First-principles data

Compound; Space group; System; Method; Average volume per atom [Å^3/atom]; experiment
cubic Ni2AuAg; Fm-3m; -; BEEF-vdW; 15; -
lithium niobate-type zinc metagermanate; -; +2% uniaxial strain along [11-20]; DFT (r2SCAN); 10; -
cubic Ti3GaC; Pm-3m; -; rSCAN; 14; -
rhombohedral copper chromium diselenide (CuCrSe2); R3m; -; MACE-MPA-0 (machine-learned potential); 20; volume = 18.89 Å³/atom (diffraction)
TaMo2; P4/mmm; -; DFT (r2SCAN); 16; -
GaAl2N3; P-3m1; -; DFT (PBEsol); 9; -
rhombohedral Ru2Pt; R32; -; hybrid DFT (HSE06); 14; -
orthorhombic Ta2Al3Sn; Fmmm; -; rVV10; 22; -